First-principles data

With r²SCAN, we obtain for CeCuOTe(100) in P4/nmm (4.0 Å film) a maximum spin magnetic moment on a single atom of 0.931 Bohr magnetons. With r²SCAN, we obtain for the (11-20) surface of ilmenite NiTiO3 in R-3 (7.5 Å film) (remark: not the ground state) a maximum spin magnetic moment on a single atom of 1.662 Bohr magnetons. Calculations on a neutral fluorine vacancy defect (Vac(F)) (site 4 of 4) in TlCdZrF₇ in Cmcm (40-atom cell) with r2SCAN+rVV10 (remark: doubtful: a label or description may not fit the structure that was computed) yield a maximum spin magnetic moment on a single atom of 0.142 Bohr magnetons. With HSE06, we obtain for Ba₃LaRuZnO₈ in Amm2 a maximum spin magnetic moment on a single atom of 2.094 Bohr magnetons. With PBEsol+U, we obtain for CoP₂O₇ in C2 a maximum spin magnetic moment on a single atom of 3.351 Bohr magnetons. Calculations on L12 CrPt₃(311) in Pm3̄m (5.8 Å film) with PBEsol (remark: doubtful: the result may have an error that comes from the set-up or the analysis) yield a maximum spin magnetic moment on a single atom of 2.888 Bohr magnetons. With PBEsol, we obtain for a neutral hydrogen vacancy defect (Vac(H)) in rubidium hydrogen sulfide (RbHS) in P2₁/m (36-atom cell) (remark: doubtful) a maximum spin magnetic moment on a single atom of 0.773 Bohr magnetons. Calculations on an iridium atom occupying a beryllium lattice site (Ir(Be)) in zinc-blende beryllium sulphide in F4̄3m (1 in 27) with HSE06 (remark: doubtful) yield a maximum spin magnetic moment on a single atom of 1.461 Bohr magnetons. Calculations on a rhodium atom occupying a germanium lattice site (Rh(Ge)) in rutile germania in P4₂/mnm (1 in 8) with DD-RSH-CAM (remark: doubtful: differences from other cells or methods may come from unequal k-meshes, smearings or other settings) yield a maximum spin magnetic moment on a single atom of 0.717 Bohr magnetons. With PBEsol, we obtain for Cs₂MoOCl₅(100) in I4mm (10.7 Å film) a maximum spin magnetic moment on a single atom of 0.443 Bohr magnetons. Calculations on Ti substituting for Nb in LiSc2NbO6 in R3 (1 in 4) with BEEF-vdW (remark: doubtful: differences from other cells or methods may come from unequal k-meshes, smearings or other settings) yield a maximum spin magnetic moment on a single atom of 0.229 Bohr magnetons. Calculations on Li₃SbNi₂O₆ in C2/m with PBEsol yield a maximum spin magnetic moment on a single atom of 1.545 Bohr magnetons. When it is measured, the ordered moment is 1.62 μB (for Ni, at a low temperature, by neutron diffraction, on a powder). With r²SCAN, we obtain for CsNiC₃N₃S₃ in P2₁/c a maximum spin magnetic moment on a single atom of 1.603 Bohr magnetons. Calculations on TlCuMnSe₂ in I4̄m2 with r²SCAN (remark: not the ground state) yield a maximum spin magnetic moment on a single atom of 4.330 Bohr magnetons. Calculations on a two-dimensional structure of MoTlOCl₄ in C2 (2 layers) with HSE12s yield a maximum spin magnetic moment on a single atom of 0.509 Bohr magnetons. Calculations on a silver atom occupying a palladium lattice site (Ag(Pd)) (site 3 of 4) in Pd₉NiIn₂ in P4/mmm (1 in 18) with HISS (remark: doubtful: the run may have ended in a false, metastable or unconverged electronic or spin state) yield a maximum spin magnetic moment on a single atom of 1.559 Bohr magnetons. With LDA, we obtain for a (010) film of LiFePb2O6 (about 8 Å thick (on the ordered crystal's own axes), with Sn for the outermost Pb) a maximum spin magnetic moment on a single atom of 3.837 Bohr magnetons. With HSEsol, we obtain for CaLaFe2O6 in R32 a maximum spin magnetic moment on a single atom of 3.896 Bohr magnetons. Calculations on NaTl₂CrCl₆(112̄0) in P3̄m1 (10.3 Å film) with r2SCAN+rVV10 yield a maximum spin magnetic moment on a single atom of 2.818 Bohr magnetons. Calculations on KH₃Cu₂Se₂O₁₀ in C2/m with PBEsol yield a maximum spin magnetic moment on a single atom of 0.643 Bohr magnetons. With r²SCAN, we obtain for LiLa₂FeO₆ in R3̄ (remark: not the ground state) a maximum spin magnetic moment on a single atom of 2.461 Bohr magnetons. With LDA, we obtain for a neutral Ba vacancy (site 3 of 3) in Ba4SeTe3 in Pmmm (32-atom cell) a maximum spin magnetic moment on a single atom of 0.002 Bohr magnetons. Calculations on a hafnium atom occupying a copper lattice site (Hf(Cu)) in CuCNS in P6₃mc (1 in 8) with HSE06 (remark: doubtful) yield a maximum spin magnetic moment on a single atom of 0.622 Bohr magnetons. Calculations on iron(II) pyrophosphate (Fe₂P₂O₇) in C2/m with AK13 yield a maximum spin magnetic moment on a single atom of 3.735 Bohr magnetons.